DFT results

Calculations on MnPt4PdAs [P4/mmm] with DFT (PBEsol) yield a lattice parameter along the a axis of 3.925 angstrom and a lattice constant c of 6.991 angstrom. With r2SCAN+rVV10, we obtain for an isolated sheet of HfZrS3Se [C2/m] (5L) an electron affinity of 5.3 eV. Calculations on O substituting for C (site 3 of 5) in HfZr3MoC5 [R3m] (1 in 15) with BEEF-vdW (remark: doubtful: it includes the strain energy of another functional's geometry) yield a ΔE_sub of -4.2 eV. With HISS, we obtain for a sheet of YHBrI [P63mc] (3 layers) (remark: doubtful) an E_vac − E_VBM of 6.7 eV. With DFT (r2SCAN), we obtain for Sr2IrNiO6 [I4/m] a largest local spin magnetic moment μ_spin of 1.773 μB. Calculations on Sr4Te3 [R-3m] with AM05 yield a theoretical widest DOS gap near the Fermi level E_F of 0.533 eV and a theoretical energy gap between occupied and unoccupied states of 0.000 eV. With r2SCAN+rVV10, we obtain for a (110) slab of Ba3Zn2Ge4 [C2/m] (thickness t = 8.2 Å) a γ_surf of 0.8 J m-2. With DFT (PBEsol), we obtain for the (11-20) surface of Sr6Rh2Ag [P-31m] (7.4 Å film) (remark: doubtful) a density of states N(E) averaged over approximately E_F ± 0.2 eV of 0.644 states/eV per atom. With DFT (r2SCAN), we obtain for ScAu2AgGa2 [P-3m1] an atomic volume of 18 Å3/atom. With mBEEF, we obtain for Ta3Mo2Rh [Cmmm] a density of states N(E) averaged over approximately E_F ± 0.2 eV of 0.419 states/eV per atom. With DFT (PBEsol), we obtain for a (001) slab of Mg4ZnIn5 [P-1] (thickness t = 13.5 Å) an E_vac − E_F of 3.9 eV. Calculations on a neutral Sn-on-Rh antisite in RhPtPdSn [Pmmm] (32-atom cell, from the pure elements) with PET-OMat-S (machine-learned potential) yield a formation energy of 0.3 eV. With r2SCAN+SOC, we obtain for Ti2W2CN [I-4m2] (remark: doubtful: it includes the strain energy of another functional's geometry) a heat of formation of -0.6 eV/atom. With DFT (r2SCAN), we obtain for Rh at the Cr position in C11b Cr2Al [I4/mmm] (substituted fraction x = 1/18) a ΔE_sub of -1.3 eV. Calculations on ZrAuGa [Pnma] with r2SCAN+D3(BJ)-ATM yield an atomic volume of 18 Å3/atom. Calculations on Zr2Si2TeSe [P4mm] with WC yield a density of states N(E) averaged over approximately E_F ± 0.4 eV of 0.203 states/eV per atom. With BEEF-vdW, we obtain for Bi at the Sn position in SnSeTe [Pnma] (substituted fraction x = 1/8) a density of states N(E) averaged over approximately E_F ± 0.4 eV of 0.289 states/eV per atom. With DFT (r2SCAN), we obtain for a (100) slab of Pd7CuAs2 [I4/mmm] (thickness t = 7.9 Å) an average nearest-neighbor distance ⟨d_NN⟩ of 2.478 angstrom, a film thickness (nucleus to nucleus) of 6.232 angstrom and a closest atom–atom distance of 2.424 angstrom. With DFT (LDA), we obtain for Si at the As position in ScPd5As [P4/mmm] (substituted fraction x = 1/4) (remark: doubtful: it includes the strain energy of another functional's geometry) a ΔE_sub of -1.0 eV. Calculations on Zn5S3Se2 [Imm2] with DFT (PBEsol) yield a heat of formation of -0.8 eV/atom. Calculations on the (110) surface of Ba2Ca3Ag2 [C2/m] (8.4 Å film) with DFT (PBEsol) yield an E_vac − E_F of 2.6 eV. Calculations on CuZrF6 [C2/m] with SCAN+rVV10 yield a magnetic moment per atom of 0.1 μB/atom. With r2SCAN+rVV10, we obtain for a (11-20) slab of Ca2Cu2AsSb [P-6m2] (thickness t = 4.3 Å) an electron affinity of 3.0 eV. With GLLB-SC, we obtain for an isolated sheet of WSSe [Pm] (1-layer-thick film) a theoretical E_gap of 2.2 eV. As measured, WSSe (P3m1) has an optical gap of 1.89 eV (film, 1 layer, 4 K, reflectance contrast and photoluminescence). Calculations on YNiZn11 [P-1] with DFT (r2SCAN) yield a lattice parameter along the a axis of 4.997 angstrom, a unit cell dimension b of 6.667 angstrom and a lattice constant c of 6.667 angstrom. With SevenNet-0 (machine-learned potential), we obtain for RuNiPt4 [Amm2] a transverse sound velocity v_t of the polycrystalline aggregate of 1.754 km/s and a Debye temperature from elastic constants of 241.6 K. Calculations on a (001)-oriented film of WAl (t_film ≈ 12 Å, surface ∥ parent {100}_cubic, outermost Al → Si) with DFT (PBEsol) yield an E_vac − E_F of 4.4 eV. With DFT (r2SCAN), we obtain for CsRbCa2As2 [P4mm] an average electron effective mass of 0.25 m_0. Calculations on CsTi5Se8 [C2/m] with DFT (PBEsol) yield a density of states N(E) averaged over approximately E_F ± 0.4 eV of 0.656 states/eV per atom. With hybrid DFT (HSE06), we obtain for PdGe3P2 [P1] a theoretical E_gap of 0.0 eV. With hybrid DFT (HSE06), we obtain for Sr at the Ca position in Ca2RhIn3 [R-3m] (substituted fraction x = 1/8) (remark: doubtful: it includes the strain energy of another functional's geometry) a ΔE_sub of 0.2 eV. Calculations on a neutral vacant Ag site (site 6 of 7) in Ag14GaSn [Amm2] (32-atom host supercell) with SOGGA yield a density of states N(E) averaged over approximately E_F ± 0.4 eV of 0.292 states/eV per atom.